Simulation summary

MgZn₃O₄ (Amm2) was studied in HSE06, where its computed band gap equals 2.90 eV. As measured, Mg0.25Zn0.75O (alloy, wurtzite, P63mc) has a band gap of 3.8 eV (film, 300 K, optical absorption).
InGa₂Sb₃ (Imm2) was studied in PBE (remark: without LO-TO splitting), where its highest optical phonon frequency at Γ equals 203 cm-1.
Within rev-vdW-DF2, a nanosheet of FeCl₃ (P312) (number of layers: 1) is found to have a mean nearest-neighbour (NN) spacing of 2.388 Å, a separation of the outermost nuclei along the surface normal of 2.753 Å and a unit-cell edge length a of 6.049 Å.
A neutral O vacancy (site 7 of 7) in CaFeP2O7 (P-1) (44-atom cell) was studied in r²SCAN, where its net spin magnetization integrated over the cell equals 16 Bohr magnetons and its largest on-site spin moment equals 3.531 Bohr magnetons.
Within PBEsol, a neutral Al vacancy (V_Al) in wurtzite AlP (48-atom supercell, P-rich conditions) is found to have a defect formation enthalpy ΔHf of 4.04 eV.
TaNbC₂ (P6̄m2) was studied in SevenNet-0 (machine-learned potential), where its heat of formation equals -0.39 eV per atom.
A neutral P vacancy (V_P) (site 1 of 2) in B₃P₂Sb (P3m1) (24-atom simulation cell, with respect to the elemental phases) was studied in LDA (remark: doubtful: it includes the strain energy of another functional's geometry), where its defect formation enthalpy ΔHf equals 4.13 eV.
the Nb₂SC MAX phase(112̄0) surface (6.5 Å slab) was studied in PBEsol, where its mean nearest-neighbour (NN) spacing equals 2.225 Å, its slab thickness between the outermost nuclei equals 5.443 Å and its minimum distance between any two atoms equals 2.106 Å.
Y₂ScAlN₄ (I4/mmm) was studied in PET-OMat-S+D3(BJ) (machine-learned potential), where its cell volume per atom equals 12.4 A^3/atom.
In₆AlGaSe₈ (P4̄2m) was studied in PBEsol, where its cell volume per atom equals 25.6 A^3/atom.
Within MACE-MPA-0 (machine-learned potential), Pt substituting for Fe in FeNiCu (P3m1) (1 in 9) is found to have a ΔE_sub of -0.73 eV.
Within PET-MAD-S 1.6 (machine-learned potential), Li₂Pt₃SN₈ (R3̄m) is found to have a cell volume per atom of 10.7 A^3/atom.
the WMn(010) surface (Cmm2) (4.2 Å slab) was studied in r²SCAN (remark: doubtful: it includes the strain energy of another functional's geometry), where its surface energy σ equals 2.85 J/m².
Within revPBE, In₂TaVO₈ (Amm2) (remark: doubtful) is found to have an electron effective mass of 2.12 mₑ.
the Ag₂LiCl₂Br(112̄0) surface (P3m1) (7.7 Å slab) was studied in LAK (remark: doubtful: it includes the strain energy of another functional's geometry), where its surface energy σ equals 0.28 J/m².
Within PBE+SOC, the hcp Ag(0001) surface (P6₃/mmc) (9.7 Å slab) is found to have a computed band gap of 0.00 eV. When bulk Ag (Fm-3m) is measured, the band gap is 0 eV (a metal, no gap).